AgIn in Pnma / MACE-MPA-0 (machine-learned potential) / volume: 21.6 Å³ per atom
inverse Heusler GaCoFe₂ / LAK / volume: 12.6 Å³ per atom [expt.: GaCoFe2 (Fm-3m): volume 11.99 Å³/atom (diffraction)]
Sn₂Nb₃Hf₃ in No. 148, 2:2 superlattice / HSE06 / volume: 20.1 Å³ per atom
TiTa in No. 164, 2:2 superlattice / vdW-DF-C09 / volume: 17.4 Å³ per atom
K₂BrCl in No. 123, 1:1 superlattice / PET-OMat-S (machine-learned potential) / volume: 35.3 Å³ per atom
WMoN₂ in No. 187, 4:4 superlattice / r²SCAN / volume: 10.2 Å³ per atom
ZrS2 in R-3m / LDA / volume: 21.5 Å³ per atom
AlAgPd₂ in No. 123 / SevenNet-l3i5 (machine-learned potential) / volume: 15.8 Å³ per atom
L12 TiPt3 in Pm-3m / rev-vdW-DF2 / volume: 15.1 Å³ per atom [expt.: volume 14.80 Å³/atom (diffraction)]
AgKBr₂ in No. 47, 3:3 superlattice / PET-OMat-S+D3(BJ) (machine-learned potential) / volume: 28.9 Å³ per atom
LaTaO4 in Cmc21 / MACE-MPA-0 (machine-learned potential) / volume: 14.1 Å³ per atom [expt.: volume 13.61 Å³/atom (diffraction)]
HgCdSeS in No. 160, 1:1 superlattice / PET-OMAD-S (machine-learned potential) / volume: 21.3 Å³ per atom